Calculated properties

[r2SCAN+rVV10] Cl6 Na1 Re1 Tl1 (No. 163): energy of formation = -1.3 eV per atom
[r2SCAN+U] Ba3 O7 U2 (No. 5): nearest neighbours (U–O) = 2.23 Å, nearest neighbours (Ba–O) = 2.52 Å
[r2SCAN] As1 Np1 S1 (No. 11): bulk modulus = 76 GPa
[r2SCAN+U+rVV10] Cl6 I2 Mn3 Na2 (No. 166): theoretical band gap = 3.4 eV
[r2SCAN] As1 N2 Np2 (No. 164): interband ε2 (3 eV) = 9.2, interband ε2 (5 eV) = 6.5
[r2SCAN] H5 O6 Rb2 Sb1 (No. 2): electrons per atom (filled shells, O 2p) = 5.1, band centre from the valence band top (filled shells, O 2p) = -2.46 eV, electrons per atom (filled shells, H 1s) = 0.3, band centre from the valence band top (filled shells, H 1s) = -5.73 eV
[r2SCAN] Li2 O7 P2 Pd1 (No. 74): r2SCAN gap without the coupling = 1.30 eV
[r2SCAN] B2 Re1 Ti2 (No. 127): states at Fermi level with spin-orbit coupling = 0.21 per eV per atom
[r2SCAN+rVV10] Ce3 K3 Pa1 Se8 (No. 166): magnetisation = 0.094 T
[r2SCAN+rVV10] Li1 Rb3 Te6 Th2 (No. 12): energy of formation = -1.4 eV per atom
[r2SCAN shifted to the HSE06 gap] Ga1 S9 Sb1 Y4 (No. 41): refractive index at long wavelengths = 2.64, electronic permittivity = 6.95, refractive index at 589 nm = 2.82, birefringence at long wavelengths = 0.123, birefringence at 589 nm = 0.163, Abbe number = 11
[r2SCAN] Sc2NiPt (Fm-3m): states at the Fermi level = 0.61 per eV per atom
[r2SCAN+rVV10] C10H10AgN3O5 (No. 2): field gradient Vzz (Ag) = -22.5 ×10²¹ V/m², field gradient's asymmetry (Ag) = 0.39
[r2SCAN+rVV10] Br6 Ga2 Hg1 (No. 15): energy above hull = 51 meV/atom, cohesive energy = 2.51 eV/atom, density = 4.60 g/cm³, formation energy with spin-orbit coupling = -0.751 eV/atom
[r2SCAN] In1 Ni5 Te1 (No. 123): states at Fermi level with spin-orbit coupling = 0.60 per eV per atom
[r2SCAN+rVV10] Ge5 S1 Te4 (No. 44): band centre from the valence band top (filled shells, Te 5p) = -3.45 eV, electrons per atom (filled shells, S 3p) = 4.4, band centre from the valence band top (filled shells, S 3p) = -3.85 eV
[r2SCAN] La2 Pd9 Sc1 (No. 123): nearest neighbours (Pd–Pd) = 2.79 Å, nearest neighbours (Sc–Pd) = 2.79 Å, nearest neighbours (La–Pd) = 2.93 Å
[r2SCAN] AgF3 (Pnma): largest spin moment within a sphere = 0.59 μB, mean spin splitting in the top 1 eV of filled states = 0.003 eV, mean spin splitting in the bottom 1 eV of empty states = 0.003 eV, best other order less best altermagnet = 36 meV per magnetic atom
[r2SCAN] bixbyite Ho2O3: bulk over shear modulus = 2.28, longitudinal sound speed = 5.42 km/s, transverse sound speed = 2.85 km/s, mean sound speed = 3.19 km/s, Debye temperature = 389 K, minimum lattice thermal conductivity = 1.0 W/(m K) [measured: longitudinal speed of sound 5.139 km/s (Mn2O3 type, polycrystal, 298 K, resonance), transverse speed of sound 2.793 km/s (Mn2O3 type, polycrystal, 298 K, resonance), Debye temperature 376.9 K (Mn2O3 type, polycrystal, 298 K, from elastic constants)]
[r2SCAN+rVV10] Fe5 K7 S10 (No. 15): mean Bader basin volume (K) = 21.3 Å³, mean Bader basin volume (Fe) = 12.2 Å³, mean Bader basin volume (S) = 33.9 Å³
[r2SCAN] Ir2 La2 Mn1 (No. 71): states at the Fermi level = 0.69 per eV per atom
[r2SCAN] ZrTa3Ni2 (Fmm2): interband ε2 (0.5 eV) = 89, interband ε2 (0.75 eV) = 72, interband ε2 (1 eV) = 54, interband ε2 (1.25 eV) = 45, interband ε2 (1.5 eV) = 36, interband ε2 (2 eV) = 26
[r2SCAN+rVV10] Cl8 Li2 Pa1 Sn1 (No. 2): electron mass (at 12° from [11−1]) = 26 m_e, electron mass (at 20° from [101]) = 34 m_e
[r2SCAN] Ga1 Pd2 Y1 (No. 166): absorption of a small sphere in water (400 to 700 nm) = 29 μm²/μm³, absorption of a small sphere in water (700 to 1350 nm) = 5.1 μm²/μm³
[HSE06] Br6 K2 Te1 (No. 128): theoretical band gap = 2.7 eV [measured: Br6 K2 Te1 (P21/c): optical gap 2.17 eV (optical)]
[r2SCAN] Ag1 Cr1 Hf1 S4 (No. 10): theoretical least direct gap = 1.15 eV, theoretical band gap with spin-orbit coupling = 1.14 eV
[r2SCAN+rVV10] Al1 Sr2 Zn1 (No. 160): resistivity times mean free path along worst axis = 22.2 ×10⁻¹⁶ Ω m², spin polarisation of current = -6 %
[r2SCAN] Co1 S8 Zr4 (No. 12): elastic constant (C44) = 55.2 GPa, elastic constant (C55) = 25.7 GPa, elastic constant (C66) = 27.4 GPa, elastic constant (C15) = 1.5 GPa, elastic constant (C25) = -7.5 GPa, elastic constant (C35) = 9.9 GPa
[r2SCAN] Ta1 Zn1 Zr2 (No. 123): states at Fermi level with spin-orbit coupling = 1.03 per eV per atom, cohesive energy with spin-orbit coupling = 5.10 eV/atom
[r2SCAN] Al1 Cu2 Hf2 In1 Pd2 (No. 115): width of hyperbolic range = 0.00 eV, mean interband ε2 from 800 to 2500 nm = 27
[r2SCAN] Ge2 Hf1 Pt4 Sc1 (No. 38): plasma frequency = 3.61 eV, rms Fermi velocity = 5.50 ×10⁵ m/s, resistivity times mean free path = 21.6 ×10⁻¹⁶ Ω m², lowest plasma frequency = 1.74 eV, highest plasma frequency = 4.75 eV, resistivity times mean free path along best axis = 13.4 ×10⁻¹⁶ Ω m²
[r2SCAN+rVV10] Ba2 N1 Pt1 Rh1 (No. 123): electrons per atom (filled shells, Ba 5p) = 6.0, band centre from the Fermi level (filled shells, Ba 5p) = -12.98 eV, electrons per atom (filled shells, Rh 4d) = 8.0, band centre from the Fermi level (filled shells, Rh 4d) = -2.43 eV, electrons per atom (filled shells, Pt 5d) = 9.5, band centre from the Fermi level (filled shells, Pt 5d) = -1.59 eV